ordered AlP0.75Sb0.25 (space group Cm), strained +1.2% in shear between [010] and [001] / LAK (remark: doubtful) / harmonic average of the effective mass of holes over crystal directions 0.313 m_e
H2InCrO4 (space group Pm) / DFT (PBE) / a-axis length 4.500 Å / lattice parameter b 3.164 Å / c 5.149 Å / crystallographic density Dx 5.274 g/cm^3 / average nearest-neighbour interatomic distance 1.414 Å / conventional unit cell angle β 90.45 °
silver lead oxide Ag5Pb2O6 (space group P-31m) / DFT (PBE) / DOS near EF (about ±0.4 eV) 0.103 states/eV per atom
CaPb3Se2S2 (space group P4/mmm) / PET-MAD-S 1.6 (machine-learned potential) (remark: without LO-TO splitting) / highest optical phonon frequency at Γ 165 1/cm
rubidium tungsten oxide RbW2O6 (space group Fm-3m), +3% biaxial strain in (001), no Poisson relaxation / DFT (PBEsol) / average nearest-neighbour interatomic distance 2.060 Å / minimum first-shell coordination distance d_min of O 1.940 Å / maximum first-shell O–neighbour separation r_max 1.999 Å
tiemannite (mercury selenide), (111) biaxial strain, ε = -2.4% / PET-MAD-S 1.6 (machine-learned potential) / energy difference ΔE with respect to the unstrained lattice 7.585 meV atom⁻¹ / average in-plane stress (tensile positive) -1.724 GPa
indium aluminum oxide InAlO3 (space group Imma), (010) biaxial strain, ε = +1% / CHGNet 0.3.0+D3(BJ) (machine-learned potential) / volume per atom 10.2 Å3/atom
ordered Sn0.2Si0.8C (space group R3m), uniaxially strained by -1.6% along [0001] / MACE-MPA-0 (machine-learned potential) / energy difference ΔE with respect to the unstrained lattice 3.918 meV atom⁻¹ / tension-positive uniaxial stress -6.857 GPa
hafnium tin selenide HfSnSe4 (space group P-3m1) / rev-vdW-DF2 / calculated min. direct gap 0.948 eV
strontium hafnium lead oxide Sr2HfPbO6 (space group Fm-3m) / DFT (PBE) (remark: doubtful) / harmonic average of the effective mass of holes over crystal directions 1.284 m_e
B2NAs (space group P3m1), on the lattice of B2NP / DFT (PBE) / DOS near EF (about ±0.2 eV) 0.070 states/eV per atom
AuTe2Cl (space group Cmcm), uniaxially strained by +1% along [100] / PBE+D3(BJ) (remark: doubtful) / DOS near EF (about ±0.2 eV) 0.123 states/eV per atom
ordered Sn0.5Si0.5O2 (space group Cmmm), under uniaxial strain of +1.6% in the [100] direction, other dimensions fixed / GW (G0W0@PBE) / calculated E_gap 3.85 eV
Ge2As2Te5 (space group P-3m1), +3% uniaxial strain along [11-20], other dimensions held / rev-vdW-DF2 (remark: doubtful: the gap is so narrow that the bands may be inverted) / harmonic average of the effective mass of holes over crystal directions 0.190 m_e
intermetallic Cs3Sr (space group Pm-3m) / r2SCAN meta-GGA / DOS near EF (about ±0.2 eV) 1.211 states/eV per atom / avg. Fermi velocity vF 3.427 10⁵ m/s / Voigt–Reuss–Hill shear modulus 1.17 GPa / VRH Young's modulus 3.09 GPa / single-crystal elastic constant C11 3.41 GPa / single-crystal elastic constant C12 2.66 GPa
AsNbO4 (space group Cmmm) / r2SCAN meta-GGA / ΔEf -1.95 eV per atom
rhenium nickel arsenide ReNiAs (space group F-43m), in the ReNiSb lattice / DFT (PBE) / DOS near EF (about ±0.2 eV) 1.408 states/eV per atom / avg. Fermi velocity vF 2.176 10⁵ m/s / spin polarization near EF -29.13 % / maximum local spin moment 1.359 Bohr magnetons
K4SbTaO6 (space group P3), uniaxially strained by -3% along [0001] / SevenNet-l3i5+D3(BJ) (machine-learned potential) / volume per atom 16.6 Å3/atom
ordered In0.75Ga0.25Se (space group P3m1), (0001) biaxial strain, ε = -1% / PBE+D3(BJ) / a-axis length 3.915 Å / c 16.65 Å / crystallographic density Dx 5.486 g/cm^3 / average nearest-neighbour interatomic distance 2.603 Å / minimum first-shell coordination distance d_min of In 2.616 Å / maximum first-shell In–neighbour separation r_max 2.776 Å
SnGe3SeTe3 (space group Cm), (001) biaxial strain, ε = +2% / AM05 / harmonic average of the effective mass of holes over crystal directions 0.267 m_e
potassium aluminum ruthenium oxide KAlRu2O6 (space group Imm2), (001) biaxial strain, ε = +1% / r2SCAN meta-GGA / energy difference ΔE with respect to the unstrained lattice 1.779 meV atom⁻¹ / average in-plane stress (tensile positive) 2.863 GPa
Ga4N3P (space group P3m1) / DFT-LDA / volume per atom 13.1 Å3/atom
2H-tin disulfide, (0001) biaxial strain, ε = +1.6% / PET-OMAD-S+D3(BJ) (machine-learned potential) / volume per atom 21.3 Å3/atom
ordered TaSi0.5Ge0.5 (space group Pmmm) / r2SCAN meta-GGA / volume per atom 16.2 Å3/atom
O1-NiO2 (space group P-3m1) / PBE+D3(BJ) / volume per atom 10.1 Å3/atom
platinum zirconium sulfide PtZrS4, two-dimensional structure / HSE06@PBE / E_vac − E_CBM 4.58 eV
lithium indium oxide (space group P-6m2), 4 GPa / DFT (PBE) / calculated E_gap 0.62 eV; vs experiment: LiInO2 (tetragonal, I41/amd) at ambient pressure: band gap 4.0 eV (powder, UV-vis diffuse reflectance)
PbMn2GeO6 (space group P4mm) / rev-vdW-DF2 (remark: doubtful) / DOS near EF (about ±0.2 eV) 0.144 states/eV per atom / spin polarization near EF 73.58 %
molybdenum chromium sulfide MoCrS4 (space group P-6m2), (0001) biaxial strain, ε = +1.2% / r2SCAN+rVV10 / lowest zone-center optical phonon frequency (negative if imaginary) 32.28 1/cm
layered hexagonal scandium nitride / DFT (PBEsol) (remark: doubtful) / static k value 32.8; vs experiment: ScN (Fm-3m): static permittivity 29.5 (film, spectroscopic ellipsometry)
Rb6ClBr5 (space group C2/m), (100) biaxial strain, ε = -1% / DFT (PBEsol) / harmonic average of the effective mass of holes over crystal directions 1.093 m_e / energy difference ΔE with respect to the unstrained lattice 0.854 meV atom⁻¹ / average in-plane stress (tensile positive) -0.382 GPa
Bi5SbSeTe8, sheet, +2% biaxial strain in its plane / DFT (PBE) / E_vac − E_CBM 4.82 eV